- NdHg (Pm$\bar{3}$m): DFT-r2SCAN volume 28 Å³/atom; vs measured: volume = 26.98 Å³/atom (diffraction)
- YSc$_2$Ni$_9$ (R$\bar{3}$m): DFT-r2SCAN volume 13 Å³/atom
- La3RhSn3Ge2 (P-62m): DFT-r2SCAN volume 25 Å³/atom
- CaSn$_3$Te$_4$ (I4/mmm): r²SCAN+rVV10 volume 32 Å³/atom
- Cs2U2S5 (Cmce): r²SCAN+rVV10 volume 27 Å³/atom
- PrIrGe$_2$ (Immm): DFT-r2SCAN volume 20 Å³/atom
- Hf$_3$Ru$_2$Zn (P4/mmm): DFT-r2SCAN volume 17 Å³/atom
- Mg$_{14}$ZnNiO$_{16}$ (P4/mmm): r²SCAN+U volume 9 Å³/atom
- Cs$_2$RbKV$_2$O$_7$ (C2/m): DFT-r2SCAN volume 20 Å³/atom
- FrLiPo (P4/nmm): r²SCAN+rVV10 volume 38 Å³/atom
- BaIr2Ge2 (Fddd): DFT-r2SCAN volume 22 Å³/atom
- Fe$_5$ZnGa$_2$ (I4/mmm): DFT-r2SCAN volume 12 Å³/atom
- CaY7 (Fm-3m): DFT-r2SCAN volume 35 Å³/atom
- TiVB (Cmcm): DFT-r2SCAN volume 12 Å³/atom
- C18H16N2O4 (P-1): r²SCAN+rVV10 volume 9 Å³/atom; vs measured: volume = 9.92 Å³/atom (293 K, diffraction)
- Ca$_2$Rh$_2$As (C2/c): DFT-r2SCAN volume 20 Å³/atom
- Ag8BiTe6 (R-3): r²SCAN+rVV10 volume 26 Å³/atom
- Tl$_2$SrTa$_2$O$_7$ (I4/mmm): DFT-r2SCAN volume 15 Å³/atom
- Sr$_6$Cr$_2$RuO$_{12}$ (P$\bar{1}$): r²SCAN+U volume 13 Å³/atom
- Sr$_2$Al (I4/mmm): DFT-r2SCAN volume 39 Å³/atom
- BaBiIO$_6$ (P312): DFT-r2SCAN volume 17 Å³/atom
- Ti$_4$ZnAl$_{11}$ (P4mm): DFT-r2SCAN volume 15 Å³/atom
- C$_{12}$H$_{15}$NO$_6$ (P2$_1$): r²SCAN+rVV10 volume 9 Å³/atom
- C$_8$H$_{22}$I$_6$N$_2$Sn$_2$ (C2/c): r²SCAN+rVV10 volume 14 Å³/atom